With r²SCAN+D3(BJ), we obtain for orthorhombic YInS3 (space group Cmc21, no. 36) a density of 3.871 g/cm³, a mean distance to the nearest neighbour of 2.505 Å, a lattice constant a of 4.028 Å, a lattice constant b of 19.59 Å, a lattice constant c of 6.520 Å and a mean distance from the Y site to its 6 nearest neighbours of 2.740 Å.
Calculations on Cr2MoSe4Te2 (space group P3m1) with PBEsol+DMFT (remark: not the ground state) yield a largest lasting moment of a d shell in the paramagnet of 0.532 μB, a largest instantaneous moment of a d shell of 2.162 μB and a mass enhancement of the quasiparticles of 1.563.
Calculations on tetragonal MgAg2F12 (space group P-4m2, no. 115) with r²SCAN+D3(BJ) (remark: doubtful) yield an energy of formation of -1.3 eV/atom.
Calculations on tetragonal Pb2HfO4 (space group I4/mmm, no. 139) with BLYP yield an energy of formation of -2.2 eV/atom.
Calculations on triclinic LuPd3Au (space group P-1, no. 2) with r2SCAN yield a volume of 17 Å³/atom.
With LDA, we obtain for tetragonal Rh3IrAl4 (space group P4/mmm, no. 123) (+1% biaxial strain in the (110) plane) a density of states within about 0.2 eV of the Fermi level of 0.324 states/eV per atom.
With PBEsol, we obtain for orthorhombic WIr5 (space group Amm2, no. 38) an energy of formation of -0.2 eV/atom.
When Cu2ZnSiS4 (Pmn21) is measured, the volume is 18.26 Å³/atom (296 K, diffraction). With WC, we obtain for kesterite Cu2ZnSiS4 (space group I-4) a volume of 18 Å³/atom.
Calculations on SrLaRu2Ge2 (space group P4mm) with MACE-MPA-0 (machine-learned potential) yield a lowest optical phonon at the zone centre (negative if imaginary) of 84.59 cm⁻¹.
Calculations on LiOsP2O6 (space group R3m) with PBEsol yield a volume of 13 Å³/atom.
Calculations on rhombohedral CsRb2Ag3As2 (space group R-3m, no. 166) (-4.5% biaxial strain in the (0001) plane) with PBEsol yield a hole mass (harmonic mean over directions) of 0.351 m_e, an energy relative to the unstrained cell of 17.27 meV/atom and a mean in-plane stress, positive in tension of -2.224 GPa.
With SevenNet-0 (machine-learned potential), we obtain for Cs2RhF5 (space group P4/mmm) (remark: without LO-TO splitting) a top optical phonon of 492 cm-1.
With PBEsol, we obtain for monoclinic ZnSb2SeSCl2 (space group Cm, no. 8) (on the lattice of HgSb2SeSCl2) a median energy of the optical transitions of 2.927 eV.
With r2SCAN, we obtain for Ta6W5Mo (space group Immm) a density of states within about 0.4 eV of the Fermi level of 0.741 states/eV per atom.
With r²SCAN+rVV10, we obtain for tetragonal CoPt3 (space group P4/nmm, no. 129) (remark: doubtful: it includes the strain energy of another functional's geometry) an energy of formation of 0.0 eV/atom.
Calculations on orthorhombic Mn5Ru (space group Amm2, no. 38) with PET-OMat-S (machine-learned potential) yield a volume of 11 Å³/atom.